First-principles data

Ga₂LiNaTe₄ (space group No. 38); HSEsol; cell volume per atom: 29.6 Å3/atom
TcVF₆ (space group No. 148); PBE+U; cell volume per atom: 15.0 Å3/atom
VTa₃Te₂ (space group No. 99), non-spin-polarized; r2SCAN+rVV10; cell volume per atom: 20.8 Å3/atom
Be₃Cu₄B₃S₁₀ (space group No. 5); GGA-PBE; cell volume per atom: 14.7 Å3/atom
KSbP₂O₈ (space group No. 166); r²SCAN; cell volume per atom: 15.9 Å3/atom
orthorhombic NaClO4 (space group Cmcm); r2SCAN0; cell volume per atom: 13.0 Å3/atom; vs measured: volume 13.58 Å³/atom (diffraction)
Ru₃Fe (space group No. 194); r²SCAN; cell volume per atom: 13.1 Å3/atom
GaBiO₃ (space group No. 161); HSE; cell volume per atom: 12.2 Å3/atom